With PBE, we obtain for LuNbO2Se2 in P-4m2 (at 8 GPa) an average DOS within approximately ±0.2 eV of the Fermi level of 0.256 states/eV per atom.

Calculations on matlockite-type BaFCl in P4/nmm (at 1 GPa) with PBEsol+D3 yield a hole conductivity effective mass (directional harmonic mean) of 1.361 m_e.

With PBE, we obtain for Ti4GeSi7 in C2 (+2.4% uniaxial strain along [001], other dimensions held) a calculated bandgap energy of 0.00 eV.

With PET-OMat-S (machine-learned potential), we obtain for Al2 Ga1 N3 in No. 119 a C<sub>44</sub> of 164.7 GPa.

With PBE, we obtain for B1 Pd2 in No. 140 (on the lattice of Ni2B) an average DOS within approximately ±0.2 eV of the Fermi level of 0.336 states/eV per atom.

With PBE, we obtain for Al1 In1 N2 in No. 122 a ΔE (vs. Pmc21 phase) of -5.15 meV/atom.

Calculations on LiBiV4O12 in P-1 with CHGNet 0.3.0+D3(BJ) (machine-learned potential) yield a minimum optical phonon frequency ω<sub>min</sub> at the Γ point (imaginary modes negative) of -57.66 cm⁻¹.

With PBEsol, we obtain for Ga3 La1 Pd1 in No. 119 (remark: doubtful: it includes the strain energy of another functional's geometry) a ΔE<sub>f</sub> of -0.72 eV/atom.

Calculations on Ge1 K2 O4 Sn1 in No. 5 with LAK (remark: doubtful) yield a hole conductivity effective mass (directional harmonic mean) of 5.234 m_e.

Calculations on Ca2 I1 Sb1 in No. 156 with PET-OMat-S (machine-learned potential) yield an atomic volume of 39.6 Å³ per atom.

With PBE, we obtain for Hf1 O8 Zr3 in No. 121 an atomic volume of 11.5 Å³ per atom.

Calculations on PtPdNiSi6 in Imm2 with WC yield an average DOS within approximately ±0.2 eV of the Fermi level of 0.290 states/eV per atom.

With PET-OMat-S (machine-learned potential), we obtain for Al1 Co1 Ir1 Ni1 in No. 216 an atomic volume of 12.5 Å³ per atom.

Calculations on wurtzite cadmium selenide in No. 186 with PET-OMat-S (machine-learned potential) yield a ΔE<sub>f</sub> of -0.63 eV/atom. Experiment gives CdSe (P63mc) a formation enthalpy of -136.6 kJ/mol (α, 298.15 K, emf).

Calculations on Fe1 Hf1 La2 S6 in No. 225 with WC (remark: doubtful: the gap is so narrow that the bands may be crossed or inverted) yield a calculated minimum direct band gap of 0.647 eV.

With PBE, we obtain for HfSi6C4Ge3 in R3m an average DOS within approximately ±0.4 eV of the Fermi level of 0.252 states/eV per atom.

With PET-OMAD-S (machine-learned potential), we obtain for Ge1 Si5 in No. 8 (+1.2% biaxial strain in the (001) plane) an energy relative to the unstrained structure of 3.469 meV/atom and a mean biaxial stress (tension positive) of 2.047 GPa.

Calculations on IrAgCu in P3m1 with PET-OMat-S (machine-learned potential) yield a minimum optical phonon frequency ω<sub>min</sub> at the Γ point (imaginary modes negative) of 65.33 cm⁻¹.

With HSE06, we obtain for Nb1 O4 Ti1 in No. 119 a magnetic moment per atom of 0.15 μ_B/atom.

With SevenNet-l3i5 (machine-learned potential), we obtain for a sheet of SnP2S6 (+1% biaxial strain in its plane) an energy relative to the unstrained structure of 0.931 meV/atom and an average in-plane stress (tensile positive) of 0.403 N/m.

With PET-OMat-S+D3(BJ) (machine-learned potential), we obtain for Al3 As6 Ga2 In1 in No. 8 (-1.5% biaxial strain in the (001) plane) an atomic volume of 23.2 Å³ per atom.

With PBE, we obtain for zinc blende magnesium telluride an atomic volume of 35.2 Å³ per atom. As measured, MgTe (P63mc) has a volume of 32.42 Å³/atom (diffraction).

With PET-OMat-S (machine-learned potential), we obtain for Bi1 In5 Sb4 in No. 8 a ΔE<sub>f</sub> of -0.08 eV/atom.

Calculations on Li2Ni12As7 in P-6 with PBE yield a magnetic moment per atom of 0.00 μ_B/atom.

With r2SCAN+rVV10, we obtain for lead(II) bromide (PbBr<sub>2</sub>) in No. 64 (+2% biaxial strain in the (001) plane) a maximum first-shell Br–neighbour separation r<sub>max</sub> of 3.059 angstrom and a strain along the (001) plane normal of -2.325 %.

Calculations on aluminium phosphide (AlP) in No. 186 (on the lattice of AlAs) with GW (G0W0 from PBE) yield a calculated minimum direct band gap of 2.832 eV. Measurements on unstrained AlP (phase not stated) find a smallest direct gap of 3.62 eV (77 K).

With PBEsol, we obtain for a two-dimensional crystal of Mo1 Se4 W1 (on the lattice of WMoS4) a calculated bandgap energy of 1.35 eV.

With PBE, we obtain for H1 I1 Na1 Rb1 in No. 99 (remark: without LO-TO splitting) a maximum zone-center phonon frequency (no LO-TO splitting) of 749 cm⁻¹.

With PBEsol, we obtain for Cd1 O4 Zn3 in No. 8 a ΔE<sub>f</sub> of -1.34 eV/atom.

With PBEsol, we obtain for InGe in F-43m an atomic volume of 28.6 Å³ per atom.

Calculations on cesium tetrabromomercurate(II) (Cs<sub>2</sub>HgBr<sub>4</sub>) in No. 4 with PBEsol yield an average first-shell bond length around the Br site of 2.627 angstrom.

Calculations on Hg1 S3 Se1 Zn3 in No. 156 with PBE (remark: doubtful) yield an average ε<sub>∞</sub> of 7.276.